Computed values

orthorhombic KCNS, uniaxially strained by +1% along [100] by SCAN (remark: doubtful) => hole mass (harmonic mean over directions) 1.465 m_e
K4NiPdS4 in C2/m, -3.6% biaxial strain in the (001) plane by HSE06 => calculated smallest direct gap 2.865 eV, energy relative to the unstrained cell 13.11 meV/atom, mean in-plane stress, positive in tension -2.516 GPa
BaPtTeS6 in P312, No. 149 by r2SCAN => elastic constant C13 31.35 GPa, elastic constant C33 55.42 GPa, elastic constant C44 17.83 GPa, Poisson's ratio (Hill average) 0.334, longitudinal speed of sound in a polycrystal 4.004 km/s, transverse speed of sound in a polycrystal 2.000 km/s
In2Ge2S7 in Fd-3m by SevenNet-0 (machine-learned potential) => bulk modulus 85 GPa
CrCo3Sb4 in P-3m1, No. 164, spin spiral, turn angle 120° by r2SCAN => net magnetic moment 0.00 μB per atom
HfAuSi2 in P4/nmm, No. 129 by PBEsol => lowest optical phonon at the zone centre (negative if imaginary) -44.37 cm⁻¹
Bi2RuTiO6 in R-3m, No. 166 by rev-vdW-DF2 (remark: doubtful: it includes the strain energy of another functional's geometry) => formation energy -1.65 eV per atom
SrZrBiSbO8 in Cm, No. 8 by SevenNet-0 (machine-learned potential) => lowest optical phonon at the zone centre (negative if imaginary) 58.81 cm⁻¹
Mo6W5Ru in Immm, No. 71 by PBEsol => density of states within about 0.4 eV of the Fermi level 0.768 states/eV per atom
Fe5Pb in Cmmm, No. 65 by r2SCAN => volume 13.9 Å³ per atom
FeAlSi2 in Cmcm, +3% uniaxial strain along [001] by PET-OMat-S (machine-learned potential) => volume 13.2 Å³ per atom
Zn2Al2N2SO in Pm, No. 6, in the unit cell of Zn2Ga2N2SO by vdW-DF-C09 => calculated band gap 0.86 eV
AgLiMnAsTe4 in I-4, No. 82 by PBEsol => volume 29.9 Å³ per atom
Mg2GeTe4 in I-42m by WC => calculated band gap 0.82 eV
Pr2Zr2O5S2 in I4/mmm, at 2.5 GPa by r2SCAN => net magnetic moment 0.36 μB per atom
Sr2GeO4 in Ama2, No. 40 by LDA => hole mass (harmonic mean over directions) 1.017 m_e
Tl2Cu2TiSe4 in C2/m, No. 12 by PBEsol => volume 21.4 Å³ per atom
Lu2AlNbO7 in Cm, No. 8 by r2SCAN => lattice constant a 6.666 Å, lattice constant b 9.170 Å, lattice constant c 5.196 Å, density 6.193 g/cm³, mean distance to the nearest neighbour 1.878 Å, β of the conventional cell 100.8 °
Mg4Ge3Se5Te2 in R3m, No. 160, (0001)-plane biaxial strain: -3% by r2SCAN => mean electron effective mass 0.27 electron masses
C2H2Cl4 in P21/c, No. 14 by PBE0-1/3 => calculated smallest direct gap 8.435 eV
BaCaMg4As4 in Cmme by HSE06 => calculated band gap 0.99 eV
BaTiSe3 in I4/mcm, No. 140 by MS-PBEl => calculated band gap 0.18 eV [observed: BaTiSe3 (P31c): band gap 0.2 eV (lowest absorption edge in polarised infrared transmission)]
Cr2CoGe in P4/mmm by HSE06 (remark: without LO-TO splitting) => highest zone-center phonon frequency 335 cm⁻¹
FeCu2Ga in P4/mmm, No. 123 by PBEsol => Poisson's ratio (Hill average) 0.304, longitudinal speed of sound in a polycrystal 5.470 km/s, transverse speed of sound in a polycrystal 2.901 km/s, elastic Debye temperature 424.8 K
ZnY2Pd3 in P4/mmm, +1% biaxial strain in the (001) plane by LDA => volume 18.0 Å³ per atom
Ti2NbWC3 in Cm, No. 8, (001)-plane biaxial strain: +1.2% by r2SCAN => volume 11.9 Å³ per atom
TaV3Cu2 in P-1, No. 2 by OFR2 (remark: doubtful: it includes the strain energy of another functional's geometry) => formation energy 0.06 eV per atom
C6H13ClN2 in Cmc21, at 3 GPa by rVV10 => lowest optical phonon at the zone centre (negative if imaginary) 81.07 cm⁻¹
MoAl5 in P321, No. 150 by AM05 (remark: doubtful: it includes the strain energy of another functional's geometry) => formation energy -0.24 eV per atom
Au2Si in Fm-3m, No. 225 by BLYP => density of states within about 0.2 eV of the Fermi level 0.402 states/eV per atom, mean Fermi velocity 10.44 10⁵ m/s, shear modulus (Hill average) 19.26 GPa, Young's modulus (Hill average) 53.82 GPa, elastic constant C11 117.5 GPa, elastic constant C12 72.17 GPa
MnCr4Al in F-43m, No. 216, in the unit cell of WCr4Al by MGGAC => net magnetic moment 0.27 μB per atom
Ag3Zn in Pm-3m by PBEsol => calculated band gap 0.00 eV